DFT results

Calculations on a Ni-on-Cu substitution (Ni_Cu) in MgCu2In (P6_3/mmc, hexagonal) (1 in 12) with r²SCAN yield a substitution energy of -0.1 eV.

Calculations on Zn substituting for Co in AuCoO2 (P63/mmc) (1 in 8) with RS-DDH yield a calculated gap between filled and empty levels of 0.000 eV.

Calculations on a (100)-oriented surface of Zr2AuC (Cmcm, orthorhombic) (8.1 Å film) with HISS yield a calculated band gap of 0.0 eV.

With HISS, we obtain for a (010) film of yttrium orthoaluminate (about 11 Å thick (on the ordered crystal's own axes)) an electron affinity of 1.7 eV.

Calculations on Y3TaO7 (C2221) with MACE-MPA-0+D3(BJ) (machine-learned potential) yield an energy of formation of -3.6 eV per atom.

With GGA-PBEsol, we obtain for a (001)-oriented surface of Cs2HgBr (Cmcm, orthorhombic) (7.7 Å film) a work function of 2.0 eV.

Calculations on the (001) surface of EuI2 (Pnma) (8.2 Å film) with HSE yield a largest spin moment on one atom of 6.975 μB.

With r2SCANh, we obtain for LaScV2O8 (I-4m2) (remark: doubtful: it includes the strain energy of another functional's geometry) an energy of mixing from LaVO4 and ScVO4 in the I41/amd structure of 65.24 meV/atom.

Experimentally, undoped CaTaNO2 (perovskite, Pnma) has an optical gap of 2.4 eV (powder, from absorption onset wavelength, diffuse reflectance). With r²SCAN, we obtain for a Mo-on-Ta substitution (Mo_Ta) in CaTaNO2 (I4/mcm, tetragonal) (1 in 8) a calculated widest gap near the Fermi level of 0.492 eV and a calculated gap between filled and empty levels of 0.492 eV.

Calculations on In substituting for Mo (site 2 of 2) in TaMo2ReSe8 (Pmm2) (1 in 4) with PBEsol+DMFT yield a largest lasting moment of a d shell in the paramagnet of 0.449 μB and a largest instantaneous moment of a d shell of 1.821 μB.

With PBEsol+SOC, we obtain for a (0001) film of Ca3Mg4Y2 (about 10 Å thick (on the ordered crystal's own axes), with Na for the outermost Ca) a work function of 2.7 eV.

With GGA-PBEsol, we obtain for the (10-10) surface of NaN3 (R-3m) (8.4 Å film) an ionization potential of 4.1 eV.

Calculations on neutral H at an interstitial site (H_i) in MnFeBr4 (R-3m, rhombohedral) (24-atom cell) with r2SCAN+rVV10 yield a spin polarisation near the Fermi level of -100 %, a net spin moment of the cell of 35 μB and a largest spin moment on one atom of 4.593 μB.

Calculations on Cs4KAu5 (P4/mmm) with r²SCAN yield a mean electron mass of 0.29 electron masses.

Calculations on the neutral O self-interstitial (O_i) in MgZnGa4O8 (R3m, rhombohedral) (28-atom cell, from the pure elements) with r²SCAN yield a defect formation energy of 2.5 eV.

With r²SCAN, we obtain for a (110)-oriented surface of MgSnBi2 (I-42d, tetragonal) (9.5 Å film) an electron affinity of 4.2 eV.

As measured, Pt2Sn3 (P63/mmc) has a volume of 21.08 Å³/atom (diffraction). Calculations on Pt2Sn3 (R-3c) with GGA-PBEsol yield a volume of 23 Å³ per atom.

With r²SCAN, we obtain for a neutral Ge antisite on the Cu site (Ge_Cu) (4-fold site) in La2Cu3PtGe4 (P-4m2, tetragonal) (30-atom cell) a mean outward shift of the defect site's first shell of neighbours of 0.102 Å and a largest shift of a host atom of 0.109 Å.

With SG4, we obtain for a (001)-oriented surface of Y2GeSb (Cmcm, orthorhombic) (8.2 Å film) (remark: doubtful: it includes the strain energy of another functional's geometry) a surface energy of 1.2 J/m².

With HSE, we obtain for a (110)-oriented surface of RuPdGa2 (P4/mmm, tetragonal) (4.3 Å film) a calculated band gap of 0.0 eV.

In the lab, undoped GeS2 (phase not stated) shows a band gap of 3.4 eV. Calculations on Si substituting for S (site 2 of 3) in GeS2 (Fdd2) (1 in 24) with HISS yield a calculated widest gap near the Fermi level of 3.015 eV and a calculated gap between filled and empty levels of 3.015 eV.

Calculations on a Hf-on-Sc substitution (Hf_Sc) in ScZrRuIn (P4mm, tetragonal) (1 in 8) with BEEF-vdW yield a calculated gap between filled and empty levels of 0.000 eV.

With GGA-PBEsol, we obtain for a neutral Te antisite on the Co site (Te_Co) in CoGeTe (Pbca, orthorhombic) (24-atom cell) (remark: doubtful) a net spin moment of the cell of 0.223 μB and a largest spin moment on one atom of 0.049 μB.

Calculations on K2ThAu2Te4 (C2/m, monoclinic) with GGA-PBEsol yield a hole mass (harmonic mean over directions) of 0.403 m_e, a shear modulus (Hill average) of 10.20 GPa, a Young's modulus (Hill average) of 26.05 GPa, a Poisson's ratio (Hill average) of 0.277 and a longitudinal speed of sound in a polycrystal of 2.187 km/s.

Calculations on a Pb-on-Al substitution (Pb_Al) (site 1 of 2) in monocalcium aluminate (P2_1/m, monoclinic) (1 in 8) with r²SCAN yield a calculated gap between filled and empty levels of 0.352 eV.

Calculations on a sheet of ZrSnS3Se (Pmn2_1, orthorhombic) (1 layer) with DFT-LDA (remark: doubtful: it includes the strain energy of another functional's geometry) yield an energy of formation of -0.9 eV per atom.

Calculations on a (10-11)-oriented surface of EuCd2Sb2 (P-3m1, trigonal) (10.7 Å film) with GGA-PBEsol yield a spin polarisation near the Fermi level of 95.34 % and a largest spin moment on one atom of 6.880 μB.

In the lab, undoped SnPSe3 (Pc) shows a band gap of 2.0 eV (77 K). With r²SCAN, we obtain for a Ge-on-P substitution (Ge_P) (site 1 of 2) in SnPSe3 (Pc, monoclinic) (1 in 8) (remark: doubtful: this method may have relaxed the cell to another structure than the given one) a calculated widest gap near the Fermi level of 1.707 eV and a calculated gap between filled and empty levels of 0.000 eV.

With r²SCAN, we obtain for a (110)-oriented surface of CoPt4Zn (P4/mmm, tetragonal) (5.8 Å film) a work function of 5.3 eV.

With PBEsol+DMFT, we obtain for a (11-20)-oriented surface of Co2PtNiCu4 (P3m1, trigonal) (3.8 Å film) a calculated band gap of 0.0 eV.

Calculations on a neutral As antisite on the C site (As_C) (next to 6 Zr) in ZrNbCAs (P-3m1, trigonal) (32-atom cell) with r²SCAN yield a mean outward shift of the defect site's first shell of neighbours of 0.168 Å and a largest shift of a host atom of 0.168 Å.

Calculations on a Na-on-K substitution (Na_K) in KAcCl4 (P4/mmm, tetragonal) (25% Na) with HSE yield a lattice constant a of 4.985 Å, a lattice constant c of 7.333 Å, a mean distance from the doped site to its 8 nearest neighbours of 3.126 Å and a change in volume per atom of -2.141 %.